Simulation summary

Sr15Ag4O24 [P2] was studied in r2SCAN meta-GGA, where its V/N equals 15.2 Å³/atom.

Within r2SCAN meta-GGA, Zn3Sn2Ge5P6 [I-43m] is found to have a V/N of 22.0 Å³/atom.

Within r²SCAN+U, TiNi8Y7OF39 [P2] is found to have a V/N of 14.0 Å³/atom.

Within r2SCAN meta-GGA, CuNi5Ge2 [I4/mmm] is found to have a V/N of 11.2 Å³/atom.

BeCu6Mg6 [R-3m] was studied in r2SCAN meta-GGA, where its V/N equals 14.8 Å³/atom.

Within r²SCAN+rVV10, Sn2Ca5As6 [Pbam] is found to have a V/N of 25.5 Å³/atom.

BeB16N16 [P3m1] was studied in r2SCAN meta-GGA, where its V/N equals 5.9 Å³/atom.

Ta3Li2N4 [P63/mmc] was studied in r2SCAN meta-GGA, where its V/N equals 9.8 Å³/atom.

Within r2SCAN meta-GGA, Au4La2Rb [I4/mmm] is found to have a V/N of 28.2 Å³/atom.

OsSeS [R3] was studied in r2SCAN meta-GGA, where its V/N equals 16.3 Å³/atom.

Within r²SCAN+rVV10, PtEu3Cl3 [I4132] is found to have a V/N of 28.9 Å³/atom.

Mo3W25GeAs [P4mm] was studied in r2SCAN meta-GGA, where its V/N equals 15.8 Å³/atom.

Within r2SCAN meta-GGA, Bi2Lu2Sr9Se9 [C2/m] is found to have a V/N of 30.7 Å³/atom.

Nd4La2SiTe5 [P-3m1] was studied in rev-vdW-DF2, where its V/N equals 31.7 Å³/atom.

W6Re2AuC7 [P-6m2] was studied in r2SCAN meta-GGA, where its V/N equals 11.1 Å³/atom.

Na22Ge4S9 [P1] was studied in r2SCAN meta-GGA, where its V/N equals 25.4 Å³/atom.

Within DFT (PBEsol), Re3B4 [P63/mmc] is found to have a V/N of 9.8 Å³/atom.

ZnLa2BaSe5 [Pnma] was studied in r²SCAN+rVV10, where its V/N equals 28.4 Å³/atom.

Al2SiC [R-3m] was studied in r2SCAN meta-GGA, where its V/N equals 12.6 Å³/atom.

Sn3GeO8 [C2/c] was studied in r2SCAN meta-GGA, where its V/N equals 11.1 Å³/atom.

Within r²SCAN+D4, As12SeS8 [P-1] is found to have a V/N of 27.3 Å³/atom.

ZnCdHg2Te4 [R3m] was studied in r²SCAN+rVV10, where its V/N equals 33.0 Å³/atom.

Within r2SCAN meta-GGA, Cu4YLa [Immm] is found to have a V/N of 19.4 Å³/atom.

In the lab, MnB2 (P6/mmm) shows a volume of 7.93 Å³/atom (diffraction). ReB2-type MnB2 [P63/mmc] was studied in r2SCAN meta-GGA, where its V/N equals 7.7 Å³/atom.

Experimentally, Ni3Sb (Pmmn) has a volume of 13.02 Å³/atom (diffraction). delta-Ni3Sb was studied in r2SCAN meta-GGA, where its V/N equals 12.5 Å³/atom.

Within r2SCAN meta-GGA, Al3CoMo2 [P63/mmc] is found to have a V/N of 13.7 Å³/atom.

Within r²SCAN+rVV10, Hg2ZnS3 [Cmc21] is found to have a V/N of 23.3 Å³/atom.

Within r²SCAN0, Al16Hf7GeO40 [Pmm2] is found to have a V/N of 10.8 Å³/atom.

Within r2SCAN meta-GGA, η-trimanganese dinitride is found to have a V/N of 10.6 Å³/atom.

In the lab, PbO2 (P42/mnm) shows a volume of 13.88 Å³/atom (diffraction). plumbic oxide [P-1] was studied in r2SCAN meta-GGA, where its V/N equals 15.3 Å³/atom.

Within r2SCAN meta-GGA, TlNb3O8 [Cmm2] is found to have a V/N of 13.4 Å³/atom.

Within r²SCAN+rVV10, InBaRbP2 [C2/m] is found to have a V/N of 31.6 Å³/atom.